Computed values

compound  symmetry  lab value  method  result
Ag2Bi2O2SeS  P4mm  -  r2SCAN  in-plane (ab) electron effective mass 0.22 m0; electron effective mass along c 0.41 m0
KNiScCl6  P312  -  r²SCAN+U+rVV10  in-plane (ab) electron effective mass 16 m0; electron effective mass along c 22 m0
kanonaite (MnAlSiO5)  -  -  r²SCAN+U  electron effective mass along c 1.6 m0; effective mass of electrons along the crystallographic b axis 16 m0; m_e* along a 17 m0
Gd10S19  P42/n  -  r2SCAN  in-plane (ab) electron effective mass 0.37 m0; electron effective mass along c 0.75 m0
RbAg2TiF8  P-1  -  r2SCAN  m_e* (10° from [1−11]) 2.4 m0; effective mass of electrons (22° from the normal to the a–c plane) 9.0 m0
C12H25NO5  P1  -  r²SCAN+rVV10  electron effective mass m_e* (3° off the b-axis) 4.2 m0; electron effective mass at 2° from the normal to the bc plane 11 m0
KTlF4  P31  -  r2SCAN  in-plane (ab) electron effective mass 0.59 m0; electron effective mass along c 0.58 m0
LaYF6  P42/m  -  r2SCAN  electron effective mass along c 11 m0
EuGa3(BO3)4  C2  -  r2SCAN  m_e* along a 14 m0; effective mass of electrons along the crystallographic b axis 22 m0; conduction-band effective mass normal to the (001) plane 47 m0
Rb4Be3O5  C2/c  -  r2SCAN  electron effective mass m_e* at 8° from a 0.43 m0; electron m* at 8° relative to the a–b plane normal 0.47 m0; effective mass of electrons along the crystallographic b axis 0.48 m0
CuAu-ordered copper indium sulfide  P-4m2  CuInS2 (I-42d): electron mass = 0.16 m_e  r2SCAN  in-plane (ab) electron effective mass 0.11 m0; electron effective mass along c 0.093 m0
K2NaUBr6  P21/c  -  r²SCAN+U  electron m* at 12° relative to the a–b plane normal 45 m0